First-principles data

We ran HSE on AgTe4TlZn2 [I-42m] and found that its calculated band-gap energy is 0.89 eV.
When pyrite-type silicon diarsenide [Pa-3] is calculated with HSE, the calculated band-gap energy is 0.00 eV.
We ran r²SCAN+rVV10 on orthorhombic InS [Pnnm] and found that its calculated band-gap energy is 1.41 eV. In the lab, it shows a band gap of 1.9 eV (single crystal, 300 K, optical measurements).
We ran HSE on Ba3Zr3O6N2 [C2/m] and found that its calculated band-gap energy is 3.32 eV.
We ran r²SCAN on ThFe4Al8 [I4/mmm] and found that its calculated band-gap energy is 0.00 eV.
When β-silver tetraiodocadmate [I-42m] is calculated with HSE, the calculated band-gap energy is 2.83 eV.
When I3SbSr3 [Pm-3m] is calculated with HSE, the calculated band-gap energy is 1.93 eV.
When NaBe2(BO3)F2 [R32] is calculated with HSE, the calculated band-gap energy is 7.94 eV.
We ran HSE on AgTe2Tm [Pmc21] (remark: 4f levels left out) and found that its calculated band-gap energy is 1.93 eV.
We ran HSE on Ca3Bi2 (tricalcium dibismuthide) [R-3c] and found that its calculated band-gap energy is 1.24 eV.
When Li4AgI5 [R3m] is calculated with HSEsol, the calculated band-gap energy is 3.63 eV.
When NaBO2 (sodium metaborate) [Cmc21] is calculated with HSE, the calculated band-gap energy is 6.15 eV.
We ran HSE on As2K2Si [Ibam] and found that its calculated band-gap energy is 1.71 eV.
When BiKO6Ti2 [I4mm] is calculated with HSE, the calculated band-gap energy is 3.99 eV. Measurements on K0.5Bi0.5TiO3 (alloy, P4mm) find an optical gap of 3.01 eV (ceramic, direct-gap Tauc plot, UV-visible Tauc plot).
We ran HSE on As2CdSr2 [Cmc21] and found that its calculated band-gap energy is 1.25 eV.
When HNi6 [P-31m] is calculated with r²SCAN, the calculated band-gap energy is 0.00 eV.